ordered AlSe₀.₅S₀.₅ [Pmn2₁], at p = 2 GPa by DFT-LDA => calculated E_g (direct) 1.819 eV
La₂RuAlO₆ [P4/mmm], at p = 5 GPa by DFT (PBEsol) => net spin moment 0.06 μB per atom
WMoS₂Te₂, 2D sheet by DFT (PBE) (remark: doubtful: it includes the strain energy of another functional's geometry) => E_form -0.45 eV/atom
GaBP₂ [R3m] by DFT (PBEsol) (remark: doubtful: the gap is so narrow that the bands may be inverted) => average electron effective mass 0.31 mₑ
Ga₅AlN₆ [R3] by PET-OMat-S (machine-learned potential) (remark: without LO-TO splitting) => ω_max(Γ) 671 1/cm
4H hexagonal silver by revPBE => DOS within ~0.2 eV of E_F 0.270 states/eV per atom, average Fermi velocity 13.70 10⁵ m/s
CdSn₃Cu₂O₆ [P4mm], -1.5% isotropic strain within the (001) plane by PBE+D3 => net spin moment 0.00 μB per atom
BaTeF6 [Fdd2], +1% uniaxial strain along [010] by r2SCAN meta-GGA => unit-cell edge length a 15.05 Å, cell length b 15.35 Å, c-axis lattice parameter 8.876 Å, D_calc 4.907 g cm⁻³, mean nearest-neighbour (NN) spacing 2.122 Å, shortest center-to-vertex distance in the Ba coordination polyhedron 2.600 Å; vs observed: BaTeF6 (Fdd2): a = 15.059, b = 15.206, c = 9.005 Å (diffraction, on the paper's own axes)